Calculated properties

Cd8S5Se3 (Pm, monoclinic) (-0.5% uniaxial strain along [001]) was studied in DFT (LDA), where its calculated smallest direct gap equals 0.700 eV.

CdS (P3m1, trigonal) (-1.5% biaxial strain in the (0001) plane) was studied in DFT-PBEsol, where its calculated smallest direct gap equals 1.003 eV. Measurements on unstrained CdS (P63mc) find a band gap of 2.4 eV (295 K).

Bi2O2Se (I4/mmm) (-1.5% uniaxial strain along [001]) was studied in HSE06@PBE, where its calculated smallest direct gap equals 2.202 eV.

Within PW91+SOC, SSeZn2 (P-4m2, tetragonal) (-0.8% biaxial strain in the (001) plane) is found to have a calculated smallest direct gap of 1.548 eV.

HfO6Sr2Zr (P4/mmm, tetragonal) was studied in DFT-PBEsol, where its calculated smallest direct gap equals 3.684 eV.

Within DFT-PBEsol, Ca2OF2 (Cmmm) is found to have a calculated smallest direct gap of 3.292 eV.

Within DFT-PBEsol, O9Pb3Ti2Zr (Cm, monoclinic) is found to have a calculated smallest direct gap of 2.544 eV.

Within PBE0, wurtzite SZn (P6_3mc, hexagonal) is found to have a calculated smallest direct gap of 3.784 eV. Measurements on it find a band gap of 3.91 eV (2H, 2 K, gap at Gamma).

Mg2SnSiN4 (I-4) (-3% biaxial strain in the (100) plane) was studied in DFT (LDA), where its calculated smallest direct gap equals 2.732 eV.

Within DFT-PBE, In3ScN4 (Pc) (on the lattice of In3AlN4) is found to have a calculated smallest direct gap of 1.061 eV.

Within PW91, GeSi (Imm2, orthorhombic) is found to have a calculated smallest direct gap of 0.467 eV.

Within HSE06@PBE, MgZnSe2 (R3m) is found to have a calculated smallest direct gap of 2.476 eV.

Within PBE0, Sn3Si5 (Amm2) (remark: doubtful: the step to a band edge, which was taken from another method's bands, may not hold here) is found to have a calculated smallest direct gap of 0.771 eV.

WMo3O12 (Pm) (+1% uniaxial strain along [100]) was studied in DFT-r2SCAN, where its calculated smallest direct gap equals 2.796 eV.

SiO2 (Ima2) (+1% biaxial strain in the (001) plane) was studied in PBE0@PBE, where its calculated smallest direct gap equals 8.414 eV. Experimentally, unstrained SiO2 (P42/mnm) has an optical gap of 8.75 eV (single crystal, 290 K, optical absorption threshold).

Within PBE0@PBE, AlGa2N3 (P3m1, trigonal) (+2.4% uniaxial strain along [0001]) is found to have a calculated smallest direct gap of 4.065 eV. In experiments on AlGa2N3 (alloy, P63mc), the band gap is 4.09 eV (film, photoluminescence peak).

HfO5W (Pmn2_1, orthorhombic) (at 10 GPa) was studied in DFT-PBE, where its calculated smallest direct gap equals 0.867 eV.

AlB3N3P (Imm2, orthorhombic) (at 1.5 GPa) was studied in DFT-PBE, where its calculated smallest direct gap equals 2.123 eV.

Within DFT-PBEsol, AlGaIn2O6 (R3, rhombohedral) (-1.5% biaxial strain in the (0001) plane) is found to have a calculated smallest direct gap of 2.230 eV.

Within r²SCAN+D3(BJ), In3P2As (P3m1) is found to have a calculated smallest direct gap of 0.697 eV.

Within DFT-PBE, AsBiK4Zn (R3m, rhombohedral) (+0.5% biaxial strain in the (10-10) plane) is found to have a calculated smallest direct gap of 0.499 eV.

scheelite CaO4W (-3% biaxial strain in the (001) plane, other dimensions held) was studied in TASK, where its calculated smallest direct gap equals 4.912 eV.

Ga8Te2Se3S3 (P3m1) was studied in PBE0, where its calculated smallest direct gap equals 1.699 eV.

Within DFT (LDA), BGaN2 (P-62m, hexagonal) is found to have a calculated smallest direct gap of 2.260 eV.